Simulation summary

According to PET-MAD-S 1.6 (machine-learned potential), Sn8Pb2Se5Te5 (Cm) ((001) in-plane biaxial strain of -2.4%) has a volume per atom of 30.1 Å³/atom. Experimentally, GaSb (F-43m) has a Knoop hardness of 4.5 GPa, a longitudinal speed of sound of 4.26 km/s (298 K), a transverse speed of sound of 2.52 km/s and a Debye temperature of 265 K. At the PBE+D3(BJ) level, cubic gallium antimonide shows a Vickers hardness H_V from an empirical formula of 4.575 GPa, a longitudinal acoustic velocity (polycrystalline average) of 4.063 km s⁻¹, a v_t (polycrystal) of 2.342 km s⁻¹ and an elastic-constant Debye temperature T_D of 252.6 K. According to PBE, GaAlSc2O6 (R-3) (at p = 15 GPa) has a volume per atom of 9.7 Å³/atom. In experiments on BeO (wurtzite, P63mc), the density is 3.02 g/cm³ (ceramic, 298 K). At the PBEsol level, beryllium oxide (F-43m) shows a ρ_calc of 3.019 g cm⁻³, a mean NN distance of 1.647 Å, a length of lattice vector a of 3.803 Å and an average distance from the Be site to its 4 nearest neighbors of 1.647 Å. At the EAM (force field) level, L10 FePd (P4/mmm) shows a G_VRH of 55.50 GPa, an E_VRH of 150.6 GPa and a total-energy difference E − E_P63/mmc of -45.04 meV per atom. At the LDA level, Mo3HfS8 (P-6m2) (at the lattice parameters of TiMo3S8) shows a mean density of states in a window of roughly ±0.4 eV centred on E_F of 0.117 states/eV per atom. According to PBEsol, ZrPb2GeN4 (Cm) (at p = 5 GPa) has a d_max from Ge to its first coordination shell of 1.867 Å and a relative volume change of -5.140 %. At the PBEsol level, Y2La4O9 (C2/m) shows a calculated bandgap of 3.83 eV. At the LDA level, Hf2ZrTiO8 (I-42m) shows a calculated E_g^dir of 3.479 eV. According to PBEsol, Al3In2Sc3N8 (Cm) (ordered Cm structure with 50% unlike-atom pairs) has an E_rel (reference: C2/m ordering, 33% unlike pairs) of 0.353 meV per atom. According to rev-vdW-DF2, SbCrO3 (P4mm) has a ρ_calc of 6.309 g cm⁻³, a mean NN distance of 1.998 Å, a length of lattice vector a of 3.849 Å, a cell length c of 3.940 Å and an average distance from the Cr site to its 5 nearest neighbors of 1.933 Å. At the PBE level, lutetium tantalate (Cmmm) shows a ΔE_f of -3.19 eV atom⁻¹.